DFT results

compound & symmetry & system & functional & remark & result & measured \\
\hline
GeSi2 & I-4m2, tetragonal & - & PBE0@PBE & - & calculated energy band gap 1.67 eV & - \\
HfTa2Nb2N5 & I4mm, tetragonal & - & PBE & - & average volume per atom 11.0 Å3/atom & - \\
Sn2GeTe3S2Se & P3m1, trigonal & - & LDA & - & average volume per atom 24.7 Å3/atom & - \\
elpasolite Cs2LiYCl6 & - & - & PBE & - & static dielectric constant ε_0 14.0 & - \\
Ga4PAs2Sb & Pm, monoclinic & - & PET-MAD-S 1.6 (machine-learned potential) & - & Hill shear modulus 40.02 GPa; Young's modulus (Voigt–Reuss–Hill average) 98.82 GPa; VRH Poisson's ratio 0.235; empirically estimated Vickers hardness 6.042 GPa; polycrystalline longitudinal sound velocity 4.745 km/s; polycrystalline shear wave velocity 2.793 km/s & - \\
PtCo3Sn2Si2 & Pm, monoclinic & - & PBEsol & - & average volume per atom 14.8 Å3/atom & - \\
Li3CuO3 & P4_2/mnm, tetragonal & under biaxial strain of +3% in the (001) plane & r²SCAN+D3(BJ) & - & calculated direct band gap 1.508 eV & - \\
Pt6ZnSn & P4/mmm, tetragonal & - & PBE & - & lattice parameter a 5.648 angstrom; unit-cell edge length c 3.997 angstrom; density 17.64 g/cc; mean nearest-neighbour distance 2.793 angstrom & - \\
EuCo2Si2 & I4/mmm, tetragonal & under biaxial strain of -1% in the (001) plane & LDA (VWN) & doubtful & density of states N(E) averaged over approximately E_F ± 0.2 eV 0.879 states/eV per atom; spin polarization P close to the Fermi level 44.09 % & - \\
Ba2ZrTiO6 & P4/mmm, tetragonal & ε_[001] = +3%, uniaxial & LDA & - & calculated energy band gap 1.86 eV & unstrained Ba2ZrTiO6 (alloy, Pm-3m): band gap = 3.3 eV (diffuse reflectance) \\
CdZn3O4 & P3m1, trigonal & under biaxial strain of -0.75% in the (0001) plane & HSE06@PBE & - & calculated energy band gap 1.71 eV & CdZn3O4 (alloy, P63mc): band gap = 2.46 eV (film, near-band-edge luminescence) \\
fluorite-type CoSi2 & Fm-3m, cubic & at p = 4 GPa & rSCAN & - & average volume per atom 12.3 Å3/atom & CoSi2 (Fm-3m) at ambient pressure: volume = 12.87 Å³/atom (diffraction) \\